1. 3C-SiC in F-43m, cubic: DFT-LDA V/N 10 Å³/atom [experiment: volume = 10.35 Å³/atom (diffraction)]
2. ZnHg₄Se₅ in R3m, rhombohedral: DFT (PBEsol) V/N 28 Å³/atom
3. Sc₂In₃N₅ in R-3m, rhombohedral: PET-OMAD-S+D3(BJ) (machine-learned potential) V/N 12 Å³/atom
4. Al₂Ta₅C₃ in R-3m, rhombohedral, biaxially strained by +1% in the (0001) plane: MACE-MPA-0 (machine-learned potential) V/N 14 Å³/atom
5. TiAl₂PbO₆ in P-3m1, trigonal: SevenNet-l3i5 (machine-learned potential) V/N 12 Å³/atom
6. LiKBr₃ in R-3c, rhombohedral: DFT (PBE) V/N 29 Å³/atom
7. MgPbSSe in P3m1: WC V/N 30 Å³/atom
8. NiFe₄Mn₃ in C2/m, monoclinic: MEAM (force field) V/N 12 Å³/atom